Calculated properties

## NiCoHfSi2 (I-4m2)
PBEsol results
total magnetic moment per atom: 0.1 μB/atom

## YLaCO (R3m)
PBEsol results
mean atomic volume: 17 Å^3/atom

## Al5Ga2As7 (C2), C2 atomic arrangement with 48% mixed pairs
MACE-MPA-0+D3(BJ) (machine-learned potential) results
remark: without LO-TO splitting
maximum zone-center phonon frequency (no LO-TO splitting): 346 1/cm

## tetragonal cesium superoxide, at a pressure of 2 GPa
r2SCAN results
lowest ω_opt(Γ) (< 0 if imaginary): 161.3 1/cm

## PtCo (Pm-3m)
PBE results
mean atomic volume: 14 Å^3/atom
lab value: PtCo (P4/mmm): volume 13.34 Å³/atom (diffraction)

## Zn5SSe2Te2 (Imm2), ε_[100] = -1.6%, uniaxial
LDA results
effective mass of electrons: 0.08 m0

## ordered GeS0.375Se0.625 (P2/m)
PBEsol results
formation enthalpy: -0.3 eV atom⁻¹

## CuGe4Se2Te3 (Cm)
PET-MAD-S 1.6 (machine-learned potential) results
lowest ω_opt(Γ) (< 0 if imaginary): 16.68 1/cm

## InS (indium monosulfide) (Pnnm)
HSE06+D3(BJ) results
remark: doubtful: the result may owe much to the strain of another method's geometry
computed direct gap Eg,dir: 2.566 eV
lab value: smallest direct gap 2.58 eV (orthorhombic, single crystal, 10 K, optical absorption)

## LaYAl2O6 (I-42m), at 1.5 GPa
PBE results
mean atomic volume: 11 Å^3/atom

## Al9Nb2TaTi4 (Pmmm), (010) plane strained biaxially by +3%, remaining dimensions unchanged
LDA results
nearest-neighbor distance averaged over all atoms: 2.771 Å
min. Ti–1NN distance: 2.778 Å
longest Ti–neighbour distance in the first coordination sphere: 2.890 Å

## Hf2BiKO6 (Amm2), -0.75% isotropic strain within the (100) plane
PBEsol results
computed VBM–CBM gap: 3.5 eV